Calculated properties

| Crystal | Space group | Case | Method | Remark | Result | lab value |
|---|---|---|---|---|---|---|
| GeSb2Se2Te2 | R3m | - | rVV10 | doubtful | average electron effective mass 0.13 m_0 | - |
| ordered CdS$_{0.1}$Se$_{0.9}$ | P1, #1 | neutral $\mathrm{Se_{i}}$, 40-atom supercell | PBE0@PBE | - | theoretical maximum gap around the Fermi energy 1.940 eV; theoretical electronic gap between occupied and empty levels 1.940 eV | - |
| Au$_{2}$Cu(0001) surface | P$\bar{3}$m1, #164 | thickness t = 13.2 Å | EAM (force field) | - | E$_{surf}$ 1.01 J/m^2 | - |
| MgSiAs$_{2}$ | R$\bar{3}$m, #166 | neutral $\mathrm{Vac_{Mg}}$, relative to the pure elements, supercell of 52 atoms | DFT (PBEsol) | - | formation energy E$_{f}$ 1.58 eV | - |
| LiSi$_{2}$N$_{3}$ | Cmc2$_{1}$, #36 | neutral $\mathrm{H_{i}}$, relative to the pure elements, supercell of 36 atoms | DFT-LDA | doubtful: it includes the strain energy of another functional's geometry | formation energy E$_{f}$ 2.81 eV | - |
| Sn$_{4}$Sb$_{2}$BrCl | P2/m, #10 | - | MACE-MPA-0 (machine-learned potential) | - | ΔE$_{mix}$ vs. R$\bar{3}$m Sn$_{2}$SbCl and R$\bar{3}$m Sn$_{2}$SbBr 1.342 meV atom⁻¹ | - |
| GaAl$_{2}$Sb$_{3}$(010) surface | Imm2, #44 | thickness t = 6.5 Å | DFT (PBEsol) | - | work function Φ 4.81 eV | - |
| InGaAlP3 | Cm | (010) surface, 8.0 Å film | HSE06@PBE | - | theoretical energy gap 2.16 eV | - |
| CdSbS2Br | C2/m | - | r2SCAN meta-GGA | - | unit-cell edge length a 13.06 Å; lattice parameter b 3.941 Å; lattice constant c 9.824 Å | a = 12.938 Å (293.15 K, X-ray diffraction, on the paper's own axes) |
| β-NaFeO2-type LiInSe$_{2}$(010) surface | - | thickness t = 4.3 Å | r²SCAN+rVV10 | - | IP 6.43 eV | - |
| H2InCrO4 | Pm | - | DFT (PBE) | - | unit-cell edge length a 4.499 Å; lattice parameter b 3.164 Å; lattice constant c 5.150 Å | - |
| Mg3Sc | Pm-3m | Li substituting for Mg, 1 in 24 | DFT (PBE) | - | average DOS within approximately ±0.4 eV of the Fermi level 0.851 states/eV per atom | - |
| PtGa | - | (001) slab, with a thickness of about 8 Å | r2SCAN meta-GGA | - | work function Φ 4.70 eV | - |
| wurtzite AlSb(11$\bar{2}$0) surface | - | thickness t = 10.9 Å | PET-OMAD-S (machine-learned potential) | - | E$_{surf}$ 0.56 J/m^2 | - |
| GaHg(001) surface | P2$_{1}$3, #198 | thickness t = 5.7 Å | DFT-LDA | - | theoretical energy gap 0.00 eV | - |
| galena (PbS) | - | (001)-oriented surface, thickness t = 5.9 Å | HSEsol | - | IP 4.86 eV | PbS (Fm-3m): ionisation energy 5 eV (photoemission threshold) |
| MgZnO2 | P3m1 | neutral O vacancy (next to 4 Mg), 32-atom cell, from the pure elements | SevenNet-l3i5 (machine-learned potential) | - | formation energy E$_{f}$ 6.47 eV | - |
| A-type Lu2O3 | P-3m1 | Sc substituting for Lu, under -1.5% of biaxial strain in the (0001) plane, 1 in 12 | DFT (PBEsol) | - | ΔE$_{sub}$ 0.02 eV | - |
| Bi$_{2}$SbSe$_{3}$ | P$\bar{3}$m1, #164 | $\mathrm{Ge_{Sb}}$, sublattice concentration 1/4 | r2SCAN meta-GGA | - | average DOS within approximately ±0.4 eV of the Fermi level 0.517 states/eV per atom | - |
| CaTi$_{2}$O$_{4}$ | Cmcm, #63 | - | TPSS | doubtful: it includes the strain energy of another functional's geometry | E$_{form}$ -3.03 eV/atom | - |
| CdSnSiGeO7 | P1 | - | MACE-MPA-0 (machine-learned potential) | - | Hill shear modulus 53.26 GPa; E$_{VRH}$ 141.2 GPa; highest Γ-point phonon frequency of the simulation cell 919.7 cm^-1; ΔE$_{mix}$ vs. C2 CdSnGe$_{2}$O$_{7}$ and C2 CdSnSi$_{2}$O$_{7}$ 2.337 meV atom⁻¹; ν$_{H}$ 0.325; longitudinal wave velocity of the polycrystalline aggregate 6.288 km/s | - |
| SnPbSe2 | - | sheet | MACE-MPA-0 (machine-learned potential) | - | E$_{form}$ -0.46 eV/atom | - |
| HfTi3O8 | Cm | neutral O vacancy (site 4 of 8), 36-atom cell, from the pure elements | DFT (PBEsol) | - | formation energy E$_{f}$ 5.88 eV | - |
| GaAlO$_{3}$ | R$\bar{3}$, #148 | - | DFT-LDA | doubtful: it includes the strain energy of another functional's geometry | E$_{form}$ -2.79 eV/atom | - |